DFT results

* A-type Y$_{2}$O$_{3}$, Y-site Rh, 1 out of 12: GGA-PBEsol substitution energy 8.43 eV
* Pb$_{2}$Sn$_{2}$HgS$_{5}$ (Cm, No. 8): HSE06 heat of formation -0.41 eV atom⁻¹
* ScRh$_{2}$CoB (P4/mmm, No. 123): GGA-PBEsol lattice parameter a 4.060 Å, lattice constant c 3.866 Å
* SnS (I4/m, No. 87): r²SCAN cell volume per atom 30.4 Å³/atom; vs measured: SnS (Pnma): volume 24.54 Å³/atom (diffraction)
* Cd$_{2}$HgS$_{2}$Te (Imm2, No. 44), (010) slab, 12.9 Å slab: optB86b-vdW E$_{vac}$ − E$_{VBM}$ 5.20 eV
* NbAu$_{2}$Zn$_{3}$ (P4/mmm, No. 123), (101) slab, 8.3 Å slab: WC (remark: doubtful: it includes the strain energy of another functional's geometry) specific surface energy 1.97 J/m^2
* MgCdSe2 (Pmc21), neutral Se vacancy (site 1 of 2), 32-atom cell, from the pure elements: HSE06 (remark: doubtful: it includes the strain energy of another functional's geometry) defect formation energy 3.35 eV
* LaMn$_{2}$BSi$_{2}$ (P4/mmm, No. 123), B-site N, 1 out of 4: r2SCAN+rVV10 substitution energy -1.26 eV
* In7GaSe8 (R3m), sheet, 2 layers: r2SCAN+rVV10 cleaving energy 0.27 J/m^2
* Hg$_{2}$Zn$_{2}$S$_{3}$Se (Cm, No. 8): MACE-MPA-0 (machine-learned potential) bulk modulus B 54 GPa
* Na$_{2}$In$_{2}$AsP (P$\bar{1}$, No. 2): SevenNet-l3i5 (machine-learned potential) bulk modulus B 24 GPa
* Rb$_{2}$GeCl$_{4}$Br$_{2}$ (I4/mmm, No. 139), Cl-site Se, 1 out of 16: GGA-PBEsol calculated largest E$_{g}$ near the Fermi energy 0.438 eV, calculated energy of the lowest unoccupied state relative to the highest occupied state 0.438 eV
* La4RhGa3 (Pmm2), neutral La vacancy (next to 5 Ga and 2 Rh), 32-atom cell: HSE06 DOS near E$_{F}$ (about ±0.4 eV) 0.721 states/eV per atom
* SbGaSe$_{2}$Te (Pm, No. 6): HSE06+D3 calculated minimum direct band gap 1.158 eV
* alpha-MoO$_{3}$, Mo-site Zr, doped with 12.5% zirconium: HSE06 (remark: doubtful) calculated largest E$_{g}$ near the Fermi energy 1.474 eV; vs measured: undoped MoO3 (orthorhombic alpha-MoO3, Pnma): band gap 3.2 eV
* Mg$_{7}$In$_{2}$ (P$\bar{3}$1m, No. 162), (0001) slab, 7.8 Å slab: GGA-PBEsol specific surface energy 0.63 J/m^2
* Eu$_{5}$Bi$_{3}$ (P6$_{3}$/mcm, No. 193): GGA-PBEsol lattice parameter a 9.418 Å, lattice constant c 6.889 Å; vs measured: a = 9.555, c = 7.326 Å (diffraction structure determination)
* Chevrel-phase Mo$_{3}$S$_{4}$, Mo-site vanadium, 1 out of 12: r²SCAN (remark: doubtful: the moment doesn't fit the electron count, so bands are partly filled on this k-mesh) net spin magnetisation per cell 1.228 Bohr magnetons, maximum site-projected spin moment 1.084 Bohr magnetons
* MgCoZn$_{12}$ (C2/m, No. 12), neutral missing Zn atom (site 2 of 4), 28-atom supercell, elemental reference states: r²SCAN defect formation energy 0.40 eV
* ZrIr2Si (Cmcm), (001) surface, 6.9 Å film: HSE06 (remark: doubtful: it includes the strain energy of another functional's geometry) specific surface energy 2.90 J/m^2
* InS (Pnnm, No. 58), In-site Mn, 1 out of 16: GGA-PBEsol (remark: doubtful: it relaxed to a cell whose proportions differ from the given one's by over 8%) net spin magnetisation per cell 4 Bohr magnetons, maximum site-projected spin moment 3.657 Bohr magnetons
* HfZrS2Se2 (P21/m), neutral Zr-on-Hf antisite, 24-atom cell, from the pure elements: optB88-vdW (remark: doubtful: it includes the strain energy of another functional's geometry) defect formation energy 0.13 eV
* ordered Sc$_{0.4}$In$_{0.6}$N (R3m, No. 160), neutral missing Sc atom (site 2 of 2), supercell size: 30 atoms: DD-r2SCANH net spin magnetisation per cell 3 Bohr magnetons, maximum site-projected spin moment 0.770 Bohr magnetons
* Al$_{7}$P$_{4}$As$_{3}$ (R3, No. 146): r²SCAN hole effective mass m$_{h}$* harmonically averaged over directions 0.329 mₑ, G$_{H}$ 49.15 GPa, Young's modulus E in the Hill approximation 123.5 GPa, elastic constant C$_{11}$ 159.5 GPa, elastic constant C$_{12}$ 52.28 GPa, elastic constant C$_{13}$ 42.18 GPa
* monoclinic ordered MoS0.5Se0.5Te (C2/m), two-dimensional crystal, 1 ML: HSE06+D3 avg. NN distance r$_{NN}$ 2.515 Å, separation of the outermost nuclei along the surface normal 3.507 Å, lattice parameter a 3.344 Å, b-axis lattice constant 5.790 Å
* Co$_{8}$Sn (I4/mmm, No. 139), (100) slab, 11.3 Å slab: r²SCAN work function Φ 4.18 eV
* BaLa$_{2}$O$_{2}$ (I4/mmm, No. 139), (101) slab, 12.2 Å slab: r²SCAN DOS near E$_{F}$ (about ±0.2 eV) 0.928 states/eV per atom
* Nb$_{6}$Mo$_{5}$Al (Immm, No. 71), (001) slab, 20.3 Å slab: HSE06 calculated VBM–CBM gap 0.00 eV
* Ac2SiBr2 (P-3m1), sheet, 1 layer: r2SCAN+D3(BJ) avg. NN distance r$_{NN}$ 3.193 Å, separation of the outermost nuclei along the surface normal 7.130 Å, lattice parameter a 4.596 Å
* TaW3Se6Te2 (Pmm2), Bi substituting for Se (site 1 of 3), 8.33% Bi: HSE12s DOS near E$_{F}$ (about ±0.4 eV) 0.334 states/eV per atom
* KCO$_{2}$H (Cmcm, No. 63), (010) slab, 10.2 Å slab: HSE06 E$_{vac}$ − E$_{VBM}$ 7.30 eV
* CuAg$_{4}$Au$_{3}$Al (Cm, No. 8): GGA-PBEsol heat of formation -0.11 eV atom⁻¹